Computed values

We ran r2SCAN on Cs3 La3 S4 Te2 (P1) and found that its mass density is 4.485 g cm⁻³, its mean nearest-neighbor separation is 3.115 Å, its lattice constant a is 7.730 Å, its cell length b is 7.755 Å, its unit-cell edge length c is 8.942 Å and its average nearest-neighbor distance around Te (CN = 3) is 3.264 Å.
We ran r2SCAN on Cu2 Ge1 Hg1 S2 Te2 (Fmm2) and found that its mass density is 6.181 g cm⁻³, its mean nearest-neighbor separation is 2.423 Å, its lattice constant a is 8.285 Å, its cell length b is 8.332 Å, its unit-cell edge length c is 11.20 Å and its average distance from the Ge site to its 4 nearest neighbors is 2.440 Å.
We ran r²SCAN+D3(BJ) on Mo1 Re1 S5 Te1 W1 (Cm) and found that its mass density is 7.221 g cm⁻³, its mean nearest-neighbor separation is 2.415 Å, its lattice constant a is 17.02 Å, its cell length b is 3.198 Å, its unit-cell edge length c is 6.610 Å and its ∠(a, c) of the conventional cell is 105.4 deg.
We ran HSE06 on Ag1 La1 O4 Ti1 (P4/nmm) and found that its mass density is 6.151 g cm⁻³, its mean nearest-neighbor separation is 2.082 Å, its lattice constant a is 3.837 Å, its unit-cell edge length c is 13.15 Å and its average distance from the Ag site to its 4 nearest neighbors is 2.374 Å. Measurements on it find a = 3.747, c = 13.275 Å (diffraction).
When Ge1 O1 P2 Ti1 (Cc) is calculated with HSE06, the mass density is 3.150 g cm⁻³, the mean nearest-neighbor separation is 1.984 Å, the lattice constant a is 10.78 Å, the unit-cell edge length c is 5.767 Å, the ∠(a, c) of the conventional cell is 91.05 deg and the average distance from the P site to its 3 nearest neighbors is 2.368 Å.
When Ir1 Mg1 Ta1 Zn1 (F4̄3m) is calculated with r2SCAN, the mass density is 12.38 g cm⁻³, the mean nearest-neighbor separation is 2.722 Å, the lattice constant a is 6.286 Å and the average distance from the Ta site to its 8 nearest neighbors is 2.722 Å.
We ran r2SCAN on Si2 Sr1 Y1 Zn2 (P3̄m1) and found that its mass density is 4.649 g cm⁻³, its mean nearest-neighbor separation is 2.675 Å, its lattice constant a is 4.159 Å, its unit-cell edge length c is 8.667 Å and its average distance from the Y site to its 12 nearest neighbors is 3.097 Å.
We ran r2SCAN on As4 Cu1 Ti2 (P4̄m2) and found that its mass density is 6.441 g cm⁻³, its mean nearest-neighbor separation is 2.525 Å, its lattice constant a is 3.646 Å, its unit-cell edge length c is 8.900 Å and its average distance from the Ti site to its 10 nearest neighbors is 2.790 Å.
We ran r2SCAN on ZrCu5P (P4/mmm) and found that its mass density is 7.312 g cm⁻³, its mean nearest-neighbor separation is 2.472 Å, its lattice constant a is 3.850 Å, its unit-cell edge length c is 6.741 Å and its average distance from the Cu site to its first coordination shell is 2.599 Å.
When cinnabar (mercury(II) sulfide) is calculated with r2SCAN, the mass density is 7.602 g cm⁻³, the mean nearest-neighbor separation is 2.381 Å and the unit-cell edge length c is 9.647 Å. Experimentally, HgS (P3221) has a density of 8.09 g/cm³ (red, 298 K) and a = 4.149, c = 9.495 Å (cinnabar, 298 K, X-ray diffraction).
When scheelite lanthanum orthoniobate is calculated with r2SCAN, the mass density is 5.799 g cm⁻³, the mean nearest-neighbor separation is 1.974 Å, the lattice constant a is 5.403 Å, the unit-cell edge length c is 11.61 Å and the average nearest-neighbor distance around La (CN = 8) is 2.507 Å. In experiments on LaNbO4 (monoclinic, C2/c), the density is 5.906 g/cm³ (powder, X-ray density, XRD unit cell).
We ran r2SCAN on Ti2Ru4NiAl3 (P4mm) and found that its mass density is 7.854 g cm⁻³, its mean nearest-neighbor separation is 2.580 Å, its lattice constant a is 3.028 Å, its unit-cell edge length c is 14.75 Å and its average distance from the Ni site to its 14 nearest neighbors is 2.754 Å.
When La2Al2SeS3 (Pm) is calculated with r2SCAN, the mass density is 4.697 g cm⁻³, the mean nearest-neighbor separation is 2.582 Å, the lattice constant a is 5.882 Å, the cell length b is 4.020 Å, the unit-cell edge length c is 8.064 Å and the ∠(a, c) of the conventional cell is 110.0 deg.
When BaSrPdGa (R3m) is calculated with r2SCAN, the mass density is 4.537 g cm⁻³, the mean nearest-neighbor separation is 2.958 Å, the lattice constant a is 4.468 Å, the unit-cell edge length c is 25.47 Å and the average distance from the Pd site to its 3 nearest neighbors is 2.580 Å.
We ran PBEsol on Co1 Cu4 Sn1 (F4̄3m) (remark: not the ground state) and found that its mass density is 9.273 g cm⁻³, its mean nearest-neighbor separation is 2.520 Å, its lattice constant a is 6.763 Å and its average distance from the Co site to its 16 nearest neighbors is 2.834 Å.
When Al6 Au1 Si2 (P6̄2m) is calculated with r2SCAN, the mass density is 4.628 g cm⁻³, the mean nearest-neighbor separation is 2.563 Å, the lattice constant a is 6.633 Å, the unit-cell edge length c is 3.908 Å and the average distance from the Au site to its 9 nearest neighbors is 2.631 Å.
When Cd3 Hg1 P4 Sb4 (R3m) is calculated with r2SCAN, the mass density is 6.707 g cm⁻³, the mean nearest-neighbor separation is 2.724 Å, the lattice constant a is 7.569 Å, the unit-cell edge length c is 17.20 Å and the average nearest-neighbor distance around P (CN = 6) is 2.755 Å.
We ran r2SCAN on Cu2 Na1 Te2 Tl1 (P3̄m1) and found that its mass density is 6.503 g cm⁻³, its mean nearest-neighbor separation is 2.835 Å, its lattice constant a is 4.395 Å, its unit-cell edge length c is 9.305 Å and its average distance from the Cu site to its 3 nearest neighbors is 2.538 Å.
When Mg1 S2 Zn1 (R3m) is calculated with r2SCAN, the mass density is 3.026 g cm⁻³, the mean nearest-neighbor separation is 2.363 Å, the lattice constant a is 3.904 Å, the unit-cell edge length c is 19.18 Å and the average distance from the Zn site to its 4 nearest neighbors is 2.365 Å.
We ran PBEsol on Bi1 Cu2 La1 O2 S2 (P4mm) and found that its mass density is 7.436 g cm⁻³, its mean nearest-neighbor separation is 2.329 Å, its lattice constant a is 3.892 Å, its unit-cell edge length c is 8.421 Å and its average distance from the S site to its 4 nearest neighbors is 2.374 Å.
We ran r2SCAN on zinc-blende CdS (F-43m) (+0.5% biaxial strain in the (110) plane) and found that its mass density is 4.689 g cm⁻³, its mean nearest-neighbor separation is 2.551 Å, its shortest Cd–neighbor distance in the first coordination shell is 2.551 Å, its longest Cd bond length in the first coordination shell is 2.553 Å and its relative change in the (110) interplanar spacing is -0.518 %. As measured, unstrained CdS (cubic, F-43m) has a density of 4.82 g/cm³.
When Hf1 Ni5 (F4̄3m) is calculated with r2SCAN, the mass density is 10.81 g cm⁻³, the mean nearest-neighbor separation is 2.458 Å, the lattice constant a is 6.619 Å and the average distance from the Hf site to its 16 nearest neighbors is 2.777 Å. When Hf1 Ni5 (F-43m) is measured, a = 6.69 Å (fcc).
When In6P3As2Sb (P3m1) is calculated with r2SCAN, the mass density is 5.177 g cm⁻³, the mean nearest-neighbor separation is 2.604 Å, the lattice constant a is 4.287 Å, the unit-cell edge length c is 21.23 Å and the average distance from the In site to its 4 nearest neighbors is 2.637 Å.
We ran rVV10 on N2 O2 Se3 (C2/c) and found that its mass density is 3.912 g cm⁻³, its mean nearest-neighbor separation is 1.728 Å, its cell length b is 4.442 Å, its unit-cell edge length c is 7.169 Å, its ∠(a, c) of the conventional cell is 101.4 deg and its average distance from the Se site to its 2 nearest neighbors is 1.758 Å.
We ran r2SCAN on As4 B1 In4 Sb1 (R3m) and found that its mass density is 5.499 g cm⁻³, its mean nearest-neighbor separation is 2.502 Å, its lattice constant a is 4.226 Å, its unit-cell edge length c is 52.23 Å and its average distance from the B site to its 4 nearest neighbors is 2.396 Å.
We ran r2SCAN on Cu1 In1 Ti1 Zn1 (Pmmm) and found that its mass density is 7.613 g cm⁻³, its mean nearest-neighbor separation is 2.794 Å, its lattice constant a is 3.903 Å, its cell length b is 3.999 Å, its unit-cell edge length c is 4.075 Å and its average distance from the In site to its 12 nearest neighbors is 2.823 Å.
When Y2Ni2GeSi (P-6m2) is calculated with PBEsol, the mass density is 6.272 g cm⁻³, the mean nearest-neighbor separation is 2.565 Å, the lattice constant a is 4.097 Å, the unit-cell edge length c is 7.210 Å and the average distance from the Y site to its 12 nearest neighbors is 2.974 Å.
When C1 La3 (R3̄m) is calculated with PBEsol, the mass density is 6.461 g cm⁻³, the mean nearest-neighbor separation is 2.832 Å, the lattice constant a is 3.637 Å, the unit-cell edge length c is 28.86 Å and the average distance from the La site to its first coordination shell is 3.381 Å.
We ran r²SCAN+rVV10 on SnAs2S2Te2 (R3m) and found that its mass density is 5.585 g cm⁻³, its mean nearest-neighbor separation is 2.755 Å, its lattice constant a is 3.957 Å, its unit-cell edge length c is 38.67 Å and its average distance from the As site to its 6 nearest neighbors is 2.725 Å.
We ran r2SCAN on Zr2In2N (R-3m) and found that its mass density is 7.327 g cm⁻³, its mean nearest-neighbor separation is 2.498 Å, its lattice constant a is 3.300 Å, its unit-cell edge length c is 30.72 Å and its average distance from the Zr site to its 3 nearest neighbors is 2.277 Å.
When MgCd3S2TeSe (Cm) is calculated with r2SCAN, the mass density is 4.713 g cm⁻³, the mean nearest-neighbor separation is 2.561 Å, the lattice constant a is 8.602 Å, the cell length b is 8.576 Å, the unit-cell edge length c is 7.400 Å and the ∠(a, c) of the conventional cell is 125.3 deg.
We ran r2SCAN on Ge1 Ti2 (P6₃/mmc) and found that its mass density is 5.982 g cm⁻³, its mean nearest-neighbor separation is 2.620 Å, its lattice constant a is 4.488 Å, its unit-cell edge length c is 5.357 Å and its average distance from the Ge site to its 11 nearest neighbors is 2.785 Å.